Calculated properties

TiV<sub>5</sub> in No. 12 | r2SCAN | lattice parameter a: 4.348 Å | b lattice parameter: 12.67 Å | unit cell dimension c: 3.025 Å
PdRh2S4 in I41/amd | r2SCAN | lattice parameter a: 7.006 Å | unit cell dimension c: 9.907 Å
monoclinic Ga<sub>2</sub>S<sub>3</sub> in No. 9, point defect Ge<sub>Ga</sub> (site 2 of 2), 1 in 12 | r2SCAN | lattice parameter a: 11.33 Å | b lattice parameter: 6.445 Å | unit cell dimension c: 7.103 Å | mean distance between the dopant and its 4 nearest neighbours: 2.398 Å | volume change per atom: 1.284 %
ScTaO4 in P21 | r2SCAN | lattice parameter a: 5.021 Å | b lattice parameter: 5.069 Å | unit cell dimension c: 5.233 Å | β (conventional cell): 99.49 deg
Nb<sub>2</sub>WSi<sub>6</sub> in No. 21 | r2SCAN | lattice parameter a: 4.719 Å | b lattice parameter: 8.250 Å | unit cell dimension c: 6.531 Å | theoretical density: 7.030 g/cm3 | mean nearest-neighbour distance: 2.550 Å | mean Si–neighbor distance (14 nearest neighbors): 2.826 Å
PbCdSn<sub>2</sub>S<sub>4</sub> in No. 6 | r2SCAN+rVV10 | lattice parameter a: 4.207 Å | b lattice parameter: 4.036 Å | unit cell dimension c: 11.37 Å
Ga<sub>7</sub>AlN<sub>5</sub>P<sub>3</sub> in No. 6 | r2SCAN | lattice parameter a: 5.638 Å | b lattice parameter: 3.415 Å | unit cell dimension c: 11.89 Å
RbEuS<sub>2</sub> in No. 166 | PBEsol | lattice parameter a: 4.129 Å | unit cell dimension c: 22.55 Å | theoretical density: 4.512 g/cm3 | mean nearest-neighbour distance: 2.925 Å | smallest interatomic separation: 2.797 Å [experiment: a = 4.126, c = 22.89 Å]
Au<sub>4</sub>In<sub>3</sub>Sb in No. 139 | r2SCAN | lattice parameter a: 5.651 Å | unit cell dimension c: 11.50 Å
Nb5Si4 in P63/mcm, Pb substituting for Si (8-fold site), 1 in 16 | r2SCAN | lattice parameter a: 7.871 Å | unit cell dimension c: 5.388 Å | mean distance between the dopant and its 8 nearest neighbours: 2.725 Å | volume change per atom: 2.465 %
Ti<sub>4</sub>N in No. 65 | r2SCAN | lattice parameter a: 6.927 Å | b lattice parameter: 6.976 Å | unit cell dimension c: 3.017 Å | theoretical density: 4.681 g/cm3 | mean nearest-neighbour distance: 2.063 Å | ⟨d<sub>NN</sub>⟩ for Ti: 2.065 Å
BaCu<sub>2</sub>O<sub>3</sub> in No. 65 | r2SCAN | lattice parameter a: 3.980 Å | b lattice parameter: 11.54 Å | unit cell dimension c: 3.899 Å
MgTiRh<sub>4</sub>Zn<sub>2</sub> in No. 123, point defect Cd<sub>Zn</sub> (site 1 of 2), 1 in 8 | r2SCAN | lattice parameter a: 4.295 Å | unit cell dimension c: 6.092 Å | mean distance between the dopant and its 8 nearest neighbours: 2.681 Å | volume change per atom: 1.363 %
In<sub>3</sub>GaP<sub>2</sub>Sb<sub>2</sub> in No. 160 | r2SCAN | lattice parameter a: 4.326 Å | unit cell dimension c: 42.54 Å | theoretical density: 5.199 g/cm3 | mean nearest-neighbour distance: 2.578 Å | smallest interatomic separation: 2.365 Å
Au6Si in P4/mmm | r2SCAN | lattice parameter a: 4.193 Å | unit cell dimension c: 7.029 Å
InGa<sub>2</sub>PAs<sub>2</sub> in No. 8 | r2SCAN | lattice parameter a: 13.46 Å | b lattice parameter: 4.043 Å | unit cell dimension c: 5.755 Å
Ga<sub>2</sub>AlSb<sub>3</sub> in No. 25 | r2SCAN | lattice parameter a: 4.350 Å | b lattice parameter: 13.06 Å | unit cell dimension c: 6.135 Å
Hf<sub>3</sub>TiIn in No. 63 | r2SCAN | lattice parameter a: 4.153 Å | b lattice parameter: 22.96 Å | unit cell dimension c: 4.402 Å | theoretical density: 11.05 g/cm3 | mean nearest-neighbour distance: 2.994 Å | smallest interatomic separation: 2.959 Å
Ba<sub>3</sub>LaTa<sub>2</sub>O<sub>9</sub> in No. 164, point defect Nb<sub>Ta</sub>, 1 in 6 | r2SCAN | lattice parameter a: 5.979 Å | unit cell dimension c: 7.537 Å | mean distance between the dopant and its 6 nearest neighbours: 2.059 Å | volume change per atom: 0.134 %
TaNbO<sub>5</sub> in No. 9, point defect Re<sub>Ta</sub>, 1 in 4 | HSE06 | lattice parameter a: 8.260 Å | b lattice parameter: 6.434 Å | unit cell dimension c: 7.637 Å | mean distance between the dopant and its 6 nearest neighbours: 1.944 Å | volume change per atom: -1.503 %
SrO4Cl2, sheet | r2SCAN | lattice parameter a: 5.957 Å | thickness between the outermost atoms: 4.394 Å
Y<sub>2</sub>Sc<sub>3</sub>InN<sub>6</sub> in No. 25 | r2SCAN | lattice parameter a: 3.306 Å | b lattice parameter: 4.679 Å | unit cell dimension c: 9.914 Å
hexagonal LuH<sub>3</sub>, point defect Ba<sub>Lu</sub>, 1 in 6 | r2SCAN | lattice parameter a: 6.320 Å | unit cell dimension c: 6.651 Å | mean distance between the dopant and its 11 nearest neighbours: 2.485 Å | volume change per atom: 11.92 %
corundum-type Ti<sub>2</sub>O<sub>3</sub> in No. 167, point defect C<sub>O</sub>, 1 in 24 | r2SCAN | lattice parameter a: 5.088 Å | unit cell dimension c: 13.86 Å | mean distance between the dopant and its 4 nearest neighbours: 1.981 Å | volume change per atom: 0.306 %
Ag3SbTe4 in Pmn21 | r2SCAN | lattice parameter a: 9.047 Å | b lattice parameter: 7.840 Å | unit cell dimension c: 7.484 Å
MgCuP in P-62m | r2SCAN | lattice parameter a: 6.315 Å | unit cell dimension c: 3.800 Å | theoretical density: 4.511 g/cm3 | mean nearest-neighbour distance: 2.479 Å | smallest interatomic separation: 2.408 Å
InAl<sub>2</sub>P<sub>2</sub>As in No. 8 | r2SCAN | lattice parameter a: 13.29 Å | b lattice parameter: 4.017 Å | unit cell dimension c: 5.686 Å
YB6 in Pm-3m, Ba substituting for Y, 1 in 4 | r2SCAN | lattice parameter a: 4.131 Å | mean distance between the dopant and its 24 nearest neighbours: 3.042 Å | volume change per atom: 3.070 %
kesterite-type CZGeS, P-for-Zn substitution (P_Zn), sublattice concentration 1/5 | r2SCAN | lattice parameter a: 5.287 Å | unit cell dimension c: 10.75 Å | mean distance between the dopant and its 4 nearest neighbours: 2.520 Å | volume change per atom: 1.365 %
BaSrS<sub>2</sub>O<sub>8</sub> in No. 164 | r2SCAN | lattice parameter a: 5.411 Å | unit cell dimension c: 8.032 Å
In<sub>3</sub>GaTe<sub>3</sub>Se in No. 1 | PBEsol | lattice parameter a: 4.247 Å | b lattice parameter: 7.258 Å | unit cell dimension c: 7.354 Å | theoretical density: 6.793 g/cm3 | mean nearest-neighbour distance: 2.912 Å | mean Se–neighbor distance (6 nearest neighbors): 2.894 Å
GaAlP<sub>2</sub> in No. 5, point defect B<sub>Ga</sub> (site 3 of 3), 8.33% B | HSE06 | lattice parameter a: 5.427 Å | b lattice parameter: 16.30 Å | unit cell dimension c: 5.432 Å | mean distance between the dopant and its 4 nearest neighbours: 2.055 Å | volume change per atom: -2.196 %